First-principles data

## Ba3ReN4H (I4/mcm, #140)
r2SCAN results
calculated smallest direct gap: 2.07 eV

## Li2W2O7 (lithium ditungstate) (C2, #5)
r²SCANh results
calculated smallest direct gap: 4.29 eV
calculated band gap with SOC: 3.70 eV
density: 6.21 g cm⁻³
decomposition energy ΔEd (compound minus competing phases): 26 meV atom⁻¹
observed: Li2W2O7 (P-1): band gap = 4.03 eV (powder, UV-Vis diffuse reflectance)

## Ti2Nb3Co4CuGe5 (C2, #5)
HSE06 results
calculated smallest direct gap: 1.59 eV

## Gd5Sc3O12 (gadolinium scandium oxide) (P21/c, #14)
HSE06 results
calculated smallest direct gap: 6.01 eV
calculated band gap with SOC: 5.93 eV

## CoRhSe3 (cobalt rhodium selenide) (R-3, #148)
HSE06 results
calculated smallest direct gap: 0.48 eV

## CeHf3O8 (cerium hafnium oxide) (P-1, #2)
HSE06 results
calculated smallest direct gap: 4.08 eV
calculated band gap with SOC: 3.97 eV
density: 9.10 g cm⁻³
decomposition energy ΔEd (compound minus competing phases): 53 meV atom⁻¹

## DyTaN2S (P3m1, #156)
HSE06 results
remark: 4f levels left out
calculated smallest direct gap: 2.50 eV

## monoclinic indium monoselenide
HSE06+D3 results
calculated smallest direct gap: 1.72 eV
density: 6.46 g cm⁻³
decomposition energy ΔEd (compound minus competing phases): -32 meV atom⁻¹
observed: InSe (phase not stated): density = 5.55 g/cm³; InSe (rhombohedral, R3m): smallest direct gap = 1.35 eV

## Cu3Au3Nb2Se8 (copper gold niobium selenide) (R3m, #160)
HSE06 results
calculated smallest direct gap: 1.83 eV
density: 6.39 g cm⁻³
decomposition energy ΔEd (compound minus competing phases): 11 meV atom⁻¹

## kyawthuite (bismuth antimonate) (C2/c, #15)
r2SCAN results
calculated smallest direct gap: 3.41 eV

## TlInGaI3 (thallium indium gallium iodide) (P21/m, #11)
HSE06 results
calculated smallest direct gap: 2.17 eV

## Bi2WO6 (bismuth tungstate) (Aea2, #41)
HSE06 results
calculated smallest direct gap: 3.55 eV
calculated band gap with SOC: 3.52 eV
density: 9.12 g cm⁻³
decomposition energy ΔEd (compound minus competing phases): -37 meV atom⁻¹
observed: Bi2WO6 (Pca21): density = 9.5 g/cm³

## KIrTe2 (potassium iridium telluride) (R-3m, #166)
r²SCAN+rVV10 results
calculated smallest direct gap: 1.25 eV

## Bi4CuRh4SnIr3Te3Se8 (R3, #146)
HSE06 results
calculated smallest direct gap: 0.87 eV

## RbBa4(AsO4)3 (P63, #173)
r²SCAN0 results
calculated smallest direct gap: 6.14 eV
density: 4.60 g cm⁻³
decomposition energy ΔEd (compound minus competing phases): 55 meV atom⁻¹

## Na5Pr4Ge4O16F (I-4, #82)
HSE06 results
remark: 4f levels left out
calculated smallest direct gap: 5.57 eV